Calculated properties

formula	space group	system	theory	volume [A^3/atom]	measured
WGaSi	P4/nmm	-	DFT-r2SCAN	15.3	-
Ni5As4	Pmn21	-	r²SCAN+rVV10	13.6	-
LaHfSbO₅	P2₁/c	-	r²SCAN+rVV10	15.0	-
Ba3Rh8O16	P-4m2	-	DFT-r2SCAN	13.9	-
Ga2IrO5	C2/c	-	r²SCAN+rVV10	9.9	-
BaCrS₃	P2₁2₁2₁	-	DFT-r2SCAN	27.2	-
KTiCd₅	Pmma	treated as non-magnetic	DFT-r2SCAN	26.1	-
Pt₃CTe	I4/mmm	-	r²SCAN+rVV10	17.2	-
Sr₂MnOS₃	P2₁	-	DFT-r2SCAN	22.1	-
Cu₈Bi	I4/mmm	-	DFT-r2SCAN	13.2	-
Ni₂CuC₂	P-3m1	-	DFT-r2SCAN	10.5	-
NiMnS₂	Pnnm	-	r²SCAN+rVV10	15.3	-
TaGaC	Ama2	-	DFT-r2SCAN	13.9	-
Cr₂S₃	R-3c	-	r²SCAN+rVV10	16.9	-
ScWC	Pmmn	treated as non-magnetic	DFT-r2SCAN	14.5	-
In₂N	P3m1	-	DFT-r2SCAN	19.6	-
Bi₃ScMo₂O₁₂	C2/c	-	DFT-HSE06	14.3	-
Sr3Tm2Si5	Cmcm	-	DFT-r2SCAN	24.4	-
Pb₃TiO₄	Pm	-	r²SCAN+U+rVV10	17.4	-
La₂MnIrN₄	P4/mmm	-	DFT-r2SCAN	14.7	-
YSnVS₅	P2₁	-	r²SCAN+rVV10	22.0	-
NaZnBi₆	R-3	-	DFT-r2SCAN	34.7	-
Al3CO2	P1	-	r²SCAN+rVV10	10.3	-
Au6AlP3	P-4m2	-	r²SCAN+rVV10	20.0	-
Sc₃Fe₃GaGe₂	P-62m	-	DFT-r2SCAN	16.5	-
BaCu₅As₃	Cmcm	-	DFT-r2SCAN	17.2	-
Sr₂Ca₂MnTiGe₂O₁₂	P1	-	DFT-r2SCAN	10.9	-
BiReO₄	Cmcm	-	DFT-r2SCAN	13.3	volume = 13.20 Å³/atom (diffraction)
SrMn₃O₄	C2/m	-	r²SCAN+U	12.4	-
tetragonal GeO₂	-	-	DFT-HSE06	9.3	volume = 9.26 Å³/atom (diffraction)
MnCoAsF	R-3m	-	r²SCAN+rVV10	15.8	-
Ti₂Ge₂O₅	C2/m	-	r²SCAN+U	15.6	-